Calculated properties

* Cd₄Te₃O [#215]: PET-OMat-S (machine-learned potential) transverse wave speed cT in a polycrystalline solid 1.379 km/s, Debye characteristic temperature from elastic data 148.5 K
* ZrNbCr₄ [#216]: MS-B86bl volume 14.2 Å³ per atom
* 3R-MoS2 [R3m]: rVV10 volume 18.5 Å³ per atom; vs experiment: volume 17.68 Å³/atom (diffraction)
* ordered SrZnInAl₁.₅Ga₀.₅ [#5]: PET-OMat-S (machine-learned potential) formation enthalpy -0.28 eV/atom
* ordered AuInSe₁.₅S₀.₅ [#6]: rVV10 me* 0.33 mₑ
* KSrSb [#216]: HSE06 computed E_gap 1.92 eV
* CaNi2LiZn2 [P-3m1]: HSE06 volume 16.7 Å³ per atom
* TeBr₃ [#8], P = 1.5 GPa: r2SCAN+D4 volume 31.4 Å³ per atom
* VO [#129]: PBEsol (remark: without LO-TO splitting) highest optical phonon frequency at Γ 488 cm^-1
* ordered In₀.₅Al₀.₅P₀.₂₅Sb₀.₇₅ [#156]: PET-MAD-S 1.6 (machine-learned potential) (remark: without LO-TO splitting) highest optical phonon frequency at Γ 404 cm^-1
* WGeSi [#15]: r²SCAN DOS near EF (about ±0.2 eV) 0.357 states/eV per atom, free-carrier plasma energy averaged over all directions 3.544 eV, product of resistivity and electron mean free path, averaged over directions 20.00 10⁻¹⁶ Ω m²
* NaAlSe2 [C2]: RS-DDH computed min. direct gap 5.084 eV
* Ga2Al4N5P [P3m1], +2.25% biaxial strain in the (11-20) plane: PET-OMat-S (machine-learned potential) lowest ω_opt(Γ) (< 0 if imaginary) 72.40 cm^-1
* ZrIn₂Si [#139]: WC DOS near EF (about ±0.2 eV) 0.568 states/eV per atom, mean Fermi speed 5.125 10⁵ m/s
* K3Ag3As2 [R-3m]: LDA formation enthalpy -0.37 eV/atom
* BaAgGa₃ [#107], +2.4% biaxial strain parallel to (001): r²SCAN mean in-plane stress (negative in compression) 1.723 GPa
* ordered CoS₀.₅Te₀.₅ [#115]: r2SCAN-L DOS near EF (about ±0.2 eV) 0.803 states/eV per atom, mean Fermi speed 3.000 10⁵ m/s
* Ti₂TaV₃C₄ [#5]: PET-OMat-S (machine-learned potential) volume 11.6 Å³ per atom
* HfMoSe4 [C2/m]: rVV10 volume 23.3 Å³ per atom
* KRbRuSe₂Cl₄ [#119]: MACE-MPA-0 (machine-learned potential) (remark: doubtful: it relaxed to a cell whose proportions differ from the given one's by over 8%) volume 30.2 Å³ per atom
* TiW₂ [#227]: vdW-DF3-opt1 (remark: doubtful: it includes the strain energy of another functional's geometry) formation enthalpy 0.04 eV/atom
* Cd₅HgS₄Se₂ [#156]: r²SCAN lowest ω_opt(Γ) (< 0 if imaginary) 20.22 cm^-1, κl,avg (300 K) 2.836 W/mK, phonon thermal conductivity κph in the plane normal to c at 300 K 3.276 W/mK, average lattice thermal conductivity of the isotopically pure crystal at 300 K 2.890 W/mK
* SrZrN2 [R-3m]: revPBE0 computed E_gap 1.87 eV
* ordered NaAgCl₁.₅Br₀.₅ [#123]: AM05 formation enthalpy -1.00 eV/atom
* ZrTi3F8 [R3m]: rVV10 volume 12.4 Å³ per atom
* ordered AgSe₀.₇₅S₀.₂₅ [#6]: r²SCAN formation enthalpy -0.07 eV/atom
* MgSbAs [#33]: PBEsol formation enthalpy -0.15 eV/atom
* BaPdZnAl [#160]: rev-vdW-DF2 formation enthalpy -0.48 eV/atom
* Y₂CBr₂ [#166], sheared by +1.2% between the [11-20] and [0001] axes: PET-MAD-S 1.6+D3(BJ) (machine-learned potential) (remark: without LO-TO splitting) highest optical phonon frequency at Γ 501 cm^-1
* Co₂NiGe₂ [#160], uniaxial strain ε = -0.8% along [11-20]: r²SCAN volume 11.7 Å³ per atom
* AuAgIn [#129]: PBEsol (remark: without LO-TO splitting) highest optical phonon frequency at Γ 144 cm^-1
* antiperovskite Ni₃ZnC, +1.6% biaxial strain parallel to (001), zero out-of-plane strain: r²SCAN DOS near EF (about ±0.2 eV) 0.929 states/eV per atom, E_strain 8.101 meV/atom, mean in-plane stress (negative in compression) 7.396 GPa